Simulation summary

crystal  symmetry  case  theory  remark  result  expt.
Cd2Hg2Se3Te  Pm  -  LDA  -  compression modulus 53 GPa  -
ordered Hf0.25Zr0.75B  Cm  -  r2SCAN  -  average distance from Hf to its 7 nearest neighbors 2.576 Å; average distance from Zr to its 7 nearest neighbors 2.585 Å  -
InIr2Ti  Fm-3m  -  r2SCAN  without LO-TO splitting  top zone-centre optical mode 209 cm^-1  -
AgAlO2  Pna21  -3.6% biaxial strain in the (001) plane, other dimensions held  r2SCAN  -  total energy per atom referenced to zero strain 27.87 meV/atom; average in-plane normal stress (+ tensile, − compressive) -10.42 GPa  -
Mo2ReNbSe8  Pmm2  -  rVV10  -  DOS near E_F (about ±0.4 eV) 0.471 states/eV per atom; modulus of rigidity (Hill average) 29.15 GPa; Young's modulus (Voigt–Reuss–Hill average) 72.99 GPa; VRH Poisson's ratio 0.252  -
RuZrN  P4/nmm  -  optB88-vdW  -  DOS near E_F (about ±0.2 eV) 0.755 states/eV per atom  -
WZr4HfN6  P3m1  -  r2SCAN-L  -  DOS near E_F (about ±0.4 eV) 0.361 states/eV per atom  -
Mg4Rb2KCsSb4  I4mm  -  r2SCAN  -  minimum optical phonon frequency ω_min at the Γ point (imaginary modes negative) 56.83 cm^-1; relative permittivity ε_r (electronic contribution, averaged over directions) 6.608; n_∞ (orientational average) 2.571  -
AlGa3P3As  Pmm2  -  LDA  -  computed electronic band gap 1.31 eV  -
CuHg5  P4/mmm  -  PET-OMAD-S (machine-learned potential)  without LO-TO splitting  top zone-centre optical mode 146 cm^-1  -
SbAsS2F2  Pmn21  -  rVV10  -  ΔE_f -1.14 eV atom⁻¹  -
SnSrF6  Fm-3m  -  PBEsol  -  computed direct band gap 5.740 eV  -
Zn2CdBeTe4  R3m  -  r2SCAN  without LO-TO splitting  top zone-centre optical mode 465 cm^-1  -
AlB3N4  Pm  -1% uniaxial strain parallel to [001]  r2SCAN+rVV10  -  longest N–neighbour distance in the first coordination sphere 1.627 Å; mean ε_trans 0.081 %  -
TiYGe  P4/nmm  -  vdW-DF3-opt1  -  DOS near E_F (about ±0.4 eV) 1.060 states/eV per atom  -
chalcopyrite GaCuSe2  I-42d  +2.25% biaxial (110) strain at constant perpendicular cell length  r2SCAN  without LO-TO splitting  top zone-centre optical mode 230 cm^-1  unstrained GaCuSe2 (I-42d): highest zone-centre phonon 257 cm⁻¹ (polarised infrared reflectivity)
AgCaI2Br  C2  -  GW (G0W0 from r2SCAN)  -  computed direct band gap 4.602 eV  -
NbAgNa2O4  I-42m  -  r2SCAN+D3(BJ)  -  computed direct band gap 2.617 eV  -
GaInZrHf  P4mm  -  TPSS  -  DOS near E_F (about ±0.2 eV) 0.680 states/eV per atom; Fermi-surface average of v_F 4.174 10⁵ m/s  -
TiZrPb2O6  Cm  -4.5% biaxial (010) strain at constant perpendicular cell length  MACE-MPA-0 (machine-learned potential)  without LO-TO splitting  top zone-centre optical mode 825 cm^-1  -
ordered Sr0.5Ca0.5Br2  Cmmm  with the lattice vectors of SrCaCl4  GW (G0W0 from r2SCAN)  -  computed direct band gap 7.555 eV  -
Ga2Sb4N3As3  Pmm2  -  HSE06  -  computed electronic band gap 0.00 eV  -
AuSc2Zn  Fm-3m  -  HSE06  -  volume per atom 19.2 Å³ per atom  -
Mo4CoNb  Cmm2  -  SevenNet-l3i5 (machine-learned potential)  -  minimum optical phonon frequency ω_min at the Γ point (imaginary modes negative) 49.55 cm^-1  -